Measurements on unstrained Ag3AsO4 (P-43n) find a band gap of 1.6 eV (powder). According to WC, Ag3AsO4 (P-43n) (-1% biaxial strain in the (001) plane) has a theoretical band gap of 0.0 eV.
According to SevenNet-l3i5 (machine-learned potential), CaCdHP (P6<sub>3</sub>mc) (remark: without LO-TO splitting) has a highest Γ-point phonon frequency of 1316 1/cm.
At the r2SCAN+D3(BJ) level, NbSe<sub>7</sub>TeW<sub>3</sub> (P3m1) (-3% [1-100] uniaxial strain) shows an average strain perpendicular to the loading direction of 0.690 %.
According to DFT (r2SCAN), NbCo2Ir (Fm-3m) has a heat of formation of -0.1 eV/atom.
According to rev-vdW-DF2, Br<sub>2</sub>SSn<sub>2</sub> (R-3m) has a lowest ω<sub>opt</sub>(Γ) (< 0 if imaginary) of 46.97 1/cm.
At the DFT (r2SCAN) level, Cr₄Cd₂CAs (P3̄m1, No. 164) (remark: not the ground state; doubtful; without LO-TO splitting) shows a highest Γ-point phonon frequency of 701 1/cm.
According to HISS, ordered Zr<sub>1.5</sub>Ti<sub>1.5</sub>TaN (Fmmm) has an electronic DOS in a window of about ±0.2 eV centered on the Fermi energy of 0.433 states/eV per atom.
At the DFT (r2SCAN) level, ordered Mg<sub>0.5</sub>Zn<sub>0.5</sub>Bi<sub>2</sub>Se<sub>4</sub> (R3m) shows a theoretical band gap of 0.7 eV.